First-principles data

According to r2SCAN meta-GGA, an Al<sub>5</sub>O<sub>12</sub>Sc<sub>3</sub>(100) slab (space group Ia-3d) has a specific surface energy of 1.7 J/m2.
According to r2SCAN+rVV10, Y5GeTe5 (space group C2/m) has a mean atomic volume of 31 Å3/atom.
According to DFT-LDA, Mg<sub>3</sub>N<sub>4</sub>W (space group Pmn2<sub>1</sub>) has a 58.4 nm reflectivity calculated with time-dependent DFT of 4.47 %, a 30.4 nm reflectivity calculated with time-dependent DFT of 0.15 %, a TDDFT absorption depth at 58.4 nm of 16.0 nm and a TDDFT absorption depth at 30.4 nm of 42.5 nm.
At the r2SCAN meta-GGA level, Gd<sub>2</sub>O<sub>5</sub>Zr (space group P2<sub>1</sub>/c) shows a G of 73 GPa and a modulus of elasticity in tension of 190 GPa.
According to r2SCAN meta-GGA, orthorhombic BaCeO<sub>3</sub> (space group Pnma) has a mean atomic volume of 17 Å3/atom. Experimentally, it has a volume of 16.92 Å³/atom (diffraction).
According to evGW0 from r2SCAN, chalcopyrite As<sub>2</sub>MgSi (space group I-42d) has a lowest direct quasiparticle bandgap at the evGW₀ level of 2.17 eV. As measured, it has an optical gap of 1.83 eV (at an unstated temperature).
According to r2SCAN meta-GGA, a MgRu<sub>6</sub>Zr<sub>5</sub>(01-11) slab (space group P-3m1) has a specific surface energy of 2.6 J/m2.
According to r2SCAN+rVV10, an Ag<sub>2</sub>Se<sub>2</sub>Te(10-1) slab (space group C2/m) has a specific surface energy of 0.4 J/m2.
At the r2SCAN meta-GGA level, Zr6C2N (space group C2/m) shows a G of 41 GPa and a modulus of elasticity in tension of 112 GPa.
At the HSE06 hybrid DFT level, GeSb<sub>4</sub>SnZn<sub>2</sub> (space group I-4) shows a calculated E<sub>g</sub> of 0.5 eV.
According to r2SCAN meta-GGA, As<sub>2</sub>Be<sub>2</sub>Ca (space group P-3m1) has a G of 55 GPa and a modulus of elasticity in tension of 132 GPa.
At the DD-r2SCANH with spin-orbit coupling level, LaO<sub>12</sub>Sc<sub>4</sub>Y<sub>3</sub> (space group Pm) shows a calculated E<sub>g</sub> of 7.1 eV.